First-principles data

With MACE-MPA-0 (machine-learned potential), we obtain for Si₂CGe [Fmm2] (uniaxial [001] strain of -0.8%) (remark: without LO-TO splitting) an ω_max(Γ) of 480 cm⁻¹.
Calculations on SrLaPd₂As₂ [P3̄m1] with DFT-r2SCAN yield a ρ of 7.068 g/cc, an average nearest-neighbor distance of 2.763 Å, a length of lattice vector a of 4.345 Å, a c-axis length of 8.465 Å and an average Pd-site bond length (3 nearest neighbors) of 2.509 Å.
With DFT-r2SCAN, we obtain for CaHg₄S₃Te₂ [R3m] (remark: without LO-TO splitting) an ω_max(Γ) of 272 cm⁻¹.
Calculations on ScPdCuNi3 [R3m] with DFT-PBEsol yield an atomic volume of 12.6 A^3/atom.
With DFT-r2SCAN, we obtain for K2SnBr4 [C2/m] an atomic volume of 35.3 A^3/atom.
Calculations on Mg₂Co₃Ga [R3̄m] ((0001) in-plane biaxial strain of -1%) with DFT-PBEsol yield a softest optical mode frequency at q = 0 (negative if unstable) of 148.2 cm⁻¹.
With DFT-r2SCAN, we obtain for ordered In₀.₅Ga₀.₅P [R3m] (remark: without LO-TO splitting) an ω_max(Γ) of 372 cm⁻¹. Experiment gives In0.5Ga0.5P (alloy, F-43m) a highest zone-centre phonon of 372 cm⁻¹ (infrared transmission).
With DFT-r2SCAN, we obtain for Al6P3AsSb2 [P3m1] (+1% uniaxial strain along [0001]) a ⟨ε_⊥⟩ of -0.187 %.
Calculations on Hf₄ZnC₂S [P6̄m2] with DFT-r2SCAN yield a ρ of 11.10 g/cc, an average nearest-neighbor distance of 2.408 Å, a length of lattice vector a of 3.321 Å, a c-axis length of 13.08 Å and an average C-site bond length (6 nearest neighbors) of 2.278 Å.
With GFN1-xTB (tight binding), we obtain for ordered InP₀.₈As₀.₂ [I4̄m2] (remark: without LO-TO splitting) an ω_max(Γ) of 353 cm⁻¹.
Calculations on TaTiCrRu [P4mm] with BEEF-vdW yield a D(E) averaged from about 0.2 eV below to about 0.2 eV above E_F of 0.698 states/eV per atom, a mean magnitude of the group velocity on the Fermi surface of 3.889 10⁵ m/s, a spin polarization near E_F of -9.99 % and a largest on-site spin moment of 0.661 Bohr magnetons.
Calculations on Ta2V2AlSn [C2/m] with DFT-PBEsol yield a D(E) averaged from about 0.4 eV below to about 0.4 eV above E_F of 0.828 states/eV per atom, a Γ-point frequency of the computational cell's topmost phonon branch of 480.7 cm⁻¹ and an enthalpy of mixing ΔH_mix from the Imma end members TaVSn and TaVAl of -16.24 meV per atom.
Calculations on ordered In₀.₂₅Ga₀.₅Al₀.₂₅Sb₀.₅As₀.₅ [Cm] (uniaxial [001] strain of -1%) with DFT-HSE06 yield a length of lattice vector a of 14.07 Å, a b-axis length of 4.276 Å, a c-axis length of 7.317 Å, a ρ of 5.165 g/cc, an average nearest-neighbor distance of 2.530 Å and a shortest Al–neighbor distance in the first coordination shell of 2.479 Å.
With DFT-PBEsol, we obtain for Mg₄ZnCdO₆ [C2/m] an atomic volume of 10.1 A^3/atom.
With DD-RSH-CAM, we obtain for CsKScBiTe₄ [P2/m] a computed E_g (direct) of 2.232 eV.
With DFT (LDA), we obtain for ZrIrP [F-43m] (remark: doubtful) a m_h* (harmonic average over directions) of 0.650 mₑ.
Calculations on Ti₃Ge [Pm3̄m] with HISS yield a bulk elastic modulus of 141 GPa.
Calculations on GaBAsSb [P3m1] with DFT-PBEsol yield a softest optical mode frequency at q = 0 (negative if unstable) of 28.52 cm⁻¹.
With rSCAN, we obtain for RuAl₂ [Fddd] ((001) in-plane biaxial strain of -3%) a computed band-gap energy of 0.00 eV. In experiments on unstrained RuAl2 (Fddd), the band gap is 0.3 eV (polycrystal, 95% dense, Arrhenius fit of resistivity above 500 K).
Calculations on SrLaAgSSe2 [Cmcm] with r2SCAN+D3(BJ)-ATM yield a m_h* (harmonic average over directions) of 0.861 mₑ.
Calculations on ordered CdS₀.₂₅Se₀.₅Te₀.₂₅ [P4mm] with DFT-PBEsol yield an atomic volume of 23.1 A^3/atom.
Calculations on ordered BaHf₀.₅Zr₀.₅O₃ [P4/mmm] ((001) in-plane biaxial strain of -1.6%) with DFT-PBEsol yield an atomic volume of 14.2 A^3/atom.
With TPSS, we obtain for ordered HgS₀.₈Se₀.₂ [R3m] (remark: doubtful: it includes the strain energy of another functional's geometry) a heat of formation of -0.11 eV atom⁻¹.
With PBEsol+D3(BJ), we obtain for BeCd₂Te₃ [P3m1] ((0001) in-plane biaxial strain of +1.2%) an atomic volume of 29.1 A^3/atom.
Calculations on Sn2S5 [C2/m] with DFT-r2SCAN yield a m_h* (harmonic average over directions) of 0.661 mₑ.
Calculations on BaMnWO6 [P312] (+2% uniaxial strain along [11-20]) with PBEsol+U+SOC yield a net magnetization of 0.33 μB/atom.
With DFT-r2SCAN, we obtain for SrPbHf₂O₆ [Imm2] (uniaxial [001] strain of -1%) (remark: without LO-TO splitting) an ω_max(Γ) of 816 cm⁻¹.
With DFT-HSE06, we obtain for SrTiN₂ [I4̄2d] a computed band-gap energy of 3.63 eV. Experimentally, SrTiN2 (P4/nmm) has a band gap of 1.63 eV (polycrystal, optical absorption edge).
Calculations on MgIrP [P-6m2] with DFT (LDA) yield a heat of formation of -0.52 eV atom⁻¹.
Calculations on CaTa₂O₆ [Imm2] with DFT-r2SCAN (remark: doubtful) yield a m_h* (harmonic average over directions) of 1.918 mₑ.
With SevenNet-0 (machine-learned potential), we obtain for SrLa₂TiO₆ [R3̄] an atomic volume of 15.1 A^3/atom.
Calculations on ordered In₀.₅Sc₀.₅BN₂ [I4̄2m] with DD-RSH-CAM yield a computed band-gap energy of 3.63 eV.